DFT results

r2SCAN+U gives Sr7AgCu24O32 in Cmmm a bulk modulus of 95 GPa.
r2SCAN+rVV10 predicts that cesium gallium niobium selenide (Cs2GaNbSe5) in C2, No. 5 has a calculated band gap of 0.3 eV.
r2SCAN+D4 gives the (30-2) surface of B2TeO6 in P21/c, No. 14 a surface energy of 1.2 J/m2.
r2SCAN+D4 predicts that NbTeI in C2/m, No. 12 has a shear modulus of 15 GPa and a Young's modulus of 37 GPa.
r2SCAN+rVV10 predicts that the (0001) surface of NaNbMo2S6 in P-3 (against: TiO2) has a semilocal ionisation energy of 5.64 eV and a semilocal electron affinity of 4.94 eV.
HSE06 hybrid DFT gives (H3O)2(NO2)(NO3)3 in P21, No. 4 a calculated band gap of 4.9 eV.
r2SCAN+rVV10 gives the (121) surface of In4Te3Se in P2/c, No. 13 a surface energy of 0.4 J/m2.
r2SCAN meta-GGA gives cadmium zinc sulfide (Cd3ZnS4) in P-43m, No. 215 a shear modulus of 20 GPa and a Young's modulus of 55 GPa.
r2SCAN meta-GGA gives Be2SiC2 in Ibca a formation energy of -0.1 eV/atom.
HSE06 hybrid DFT predicts that corundum-type Ga2O3 has a volume of 10 Å³/atom. Experiment gives Ga2O3 (C2/m) a volume of 10.44 Å³/atom (273 K, diffraction).
HSE06 hybrid DFT gives Y2AlIrW2O12 in P21, No. 4 a calculated band gap of 2.4 eV.
DFT (PBEsol) gives K6SrSi4O12 in C2/m, No. 12 a formation energy of -2.5 eV/atom.